Calculations on rock-salt NbN with r2SCAN yield a V/N of 11 A^3/atom. In experiments on NbN (Fm-3m), the volume is 10.47 Å³/atom (diffraction).
With PET-OMat-S+D3(BJ) (machine-learned potential), we obtain for the gold indium chloride AuInCl<sub>4</sub> [C2/m, No. 12] (at 2 gigapascals) a V/N of 24 A^3/atom.
Calculations on cubic CsTlCl3 [Fm-3m] with LDA yield an orientationally averaged effective hole mass (harmonic average) of 0.484 m₀.
With optB86b-vdW, we obtain for the zirconium titanium silicide Zr<sub>3</sub>TiSi<sub>4</sub> [Pm, No. 6] a DOS within ~0.2 eV of E<sub>F</sub> of 0.293 states/eV per atom.
Calculations on InGa<sub>2</sub>P<sub>2</sub>As [P3m1, No. 156] (at 6 gigapascals) with GW (G0W0 from PBE) yield a calculated minimum direct energy gap of 1.038 eV.
Calculations on ScAl3N4 [P3m1] (at 4 GPa) with PBEsol yield a static dielectric constant of 10. As measured, Al0.75Sc0.25N (wurtzite, P63mc) has a static permittivity of 12.5 (film, along c, impedance spectroscopy).
With GFN1-xTB (tight binding), we obtain for 3C-SiC [F-43m, No. 216] (ε_[001] = +1.2%, uniaxial) a total energy per atom referenced to zero strain of 1.243 meV atom⁻¹ and a uniaxial stress (tension positive) of 2.957 GPa.
With LDA, we obtain for Ru<sub>3</sub>Co intermetallic [Pmm2, No. 25] a DOS within ~0.2 eV of E<sub>F</sub> of 1.094 states/eV per atom, a mean Fermi velocity ⟨v<sub>F</sub>⟩ of 3.463 10⁵ m/s and a largest on-site spin moment of 0.000 Bohr magnetons.
With r2SCAN, we obtain for the gold silver antimonide Au<sub>2</sub>AgSb [Amm2, No. 38] a V/N of 20 A^3/atom.
With PBE+D3(BJ), we obtain for Ga<sub>4</sub>TeSe<sub>3</sub> [P3m1, No. 156] (at 3 gigapascals) an electron effective mass of 0.30 m₀.
Calculations on the tin oxide SnO<sub>2</sub> [P4<sub>2</sub>/nmc, No. 137] with PET-OMAD-S (machine-learned potential) yield a V/N of 11 A^3/atom. In the lab, SnO2 (P42/mnm) shows a volume of 11.97 Å³/atom (diffraction).
With PET-MAD-S 1.6 (machine-learned potential), we obtain for In<sub>4</sub>GaBN<sub>6</sub> [Cm, No. 8] a Hill-averaged shear modulus G<sub>H</sub> of 83.55 GPa, a Hill Young's modulus E<sub>H</sub> of 216.4 GPa, a polycrystalline Poisson's ratio ν (Hill average) of 0.295, a speed of sound (longitudinal, polycrystalline) of 6.486 km/s, a S-wave velocity of the polycrystalline material of 3.498 km/s and a Debye temperature Θ<sub>D</sub> from the average sound velocity of 499.0 K.
With LDA, we obtain for a nanosheet of zirconium sulfide ZrS<sub>2</sub> an electron affinity (EA) of 5.5 eV.
Calculations on In<sub>3</sub>AlN<sub>2</sub>Sb<sub>2</sub> [Pmm2, No. 25] (ε_[010] = -2.4%, uniaxial) with PW91 yield a DOS within ~0.2 eV of E<sub>F</sub> of 0.371 states/eV per atom.
With r²SCAN+D3(BJ), we obtain for PbSiO<sub>3</sub> [Pm-3m, No. 221] (shear strain of +2.25% between the [001] and [110] directions) a total energy per atom referenced to zero strain of 3.686 meV atom⁻¹ and a shear component of the stress tensor of 5.256 GPa.
Calculations on 2H-WSe<sub>2</sub> [P6<sub>3</sub>/mmc, No. 194] with GFN1-xTB (tight binding) yield a V/N of 19 A^3/atom. In the lab, it shows a volume of 20.15 Å³/atom (diffraction).
With LDA, we obtain for FeCoMnNi intermetallic [Pmmm, No. 47] a DOS within ~0.2 eV of E<sub>F</sub> of 1.518 states/eV per atom, a mean Fermi velocity ⟨v<sub>F</sub>⟩ of 2.358 10⁵ m/s, a degree of spin polarisation around E<sub>F</sub> of 37.47 % and a largest on-site spin moment of 1.583 Bohr magnetons.
With revTPSS, we obtain for CsCl-type SiRu a heat of formation of -0.8 eV per atom. Experiment gives SiRu (phase not stated) a formation enthalpy of -0.347 eV/atom (298 K).
Calculations on SiMo [Pm-3m, No. 221] with PBE yield a heat of formation of -0.1 eV per atom.
With r²SCAN+rVV10, we obtain for CdI2-type TiTe<sub>2</sub> a V/N of 27 A^3/atom. Experimentally, it has a volume of 26.76 Å³/atom (diffraction).
With PBE, we obtain for cubic SrHfO<sub>3</sub> (ε_[110] = -0.8%, uniaxial) a density of 7.386 g/cm3, a mean nearest-neighbour distance of 2.234 Å, a smallest first-neighbour distance of oxygen of 2.064 Å, a distance from O to its farthest first-shell neighbor of 2.071 Å and an average strain perpendicular to the loading direction of 0.215 %. When unstrained SrHfO3 (perovskite) is measured, the density is 7.74 g/cm³ (from unit-cell volume).
With r2SCAN, we obtain for TaNb<sub>3</sub>As<sub>2</sub>N<sub>2</sub> [Pmm2, No. 25] (remark: without LO-TO splitting) a highest Γ-point phonon frequency of 511 1/cm.
With PBE+D3(BJ), we obtain for the tantalum platinum selenide TaPtSe<sub>4</sub> [C2/m, No. 12] (at 3 gigapascals) a V/N of 20 A^3/atom.
Calculations on TaRhCo<sub>2</sub> intermetallic [P4/mmm, No. 123] with PET-OMat-S (machine-learned potential) yield a Hill-averaged shear modulus G<sub>H</sub> of 134.6 GPa, a Hill Young's modulus E<sub>H</sub> of 340.1 GPa, an elastic constant C<sub>11</sub> of 367.7 GPa, an elastic constant C<sub>12</sub> of 196.7 GPa, an elastic constant C<sub>13</sub> of 172.5 GPa and an elastic constant C<sub>33</sub> of 344.5 GPa.